Calculated properties

rock-salt ZrC; AM05; V/N: 12.7 Å³ per atom [experimental value: volume = 12.98 Å³/atom (298 K, diffraction)]
15R-SiC [No. 160]; PET-MAD-S 1.6+D3(BJ) (machine-learned potential); V/N: 10.2 Å³ per atom [experimental value: SiC (P3m1): volume = 10.35 Å³/atom (diffraction)]
HfSiC2 [No. 160]; GW (G₀W₀@PBE); calculated min. direct gap: 1.683 eV
Cd2TeS [P-4m2]; PET-OMAD-S (machine-learned potential); shear modulus (VRH average): 14.48 GPa; Young's modulus E in the Hill approximation: 39.49 GPa; highest zone-center phonon frequency of the computed cell: 252.3 cm^-1; formation energy referenced to the F-43m phases of CdTe and CdS: 35.32 meV/atom; Hill-averaged Poisson ratio: 0.363; polycrystalline P-wave velocity: 3.515 km s⁻¹
IrCu [No. 59]; PBE; electronic DOS in a window of about ±0.2 eV centered on the Fermi energy: 1.033 states/eV per atom; average Fermi velocity: 2.848 10⁵ m/s
T2-MgAl2C2 [P-3m1], -1% uniaxial strain along [11-20]; LDA; calculated VBM–CBM gap: 1.68 eV
Ru3Pd [No. 221]; PBEsol; polycrystalline P-wave velocity: 6.615 km s⁻¹; polycrystalline shear wave velocity: 3.771 km s⁻¹; Debye temperature from elastic constants: 523.0 K
SrWS4 [No. 88]; r2SCAN+rVV10; orientationally averaged effective hole mass (harmonic average): 1.259 mₑ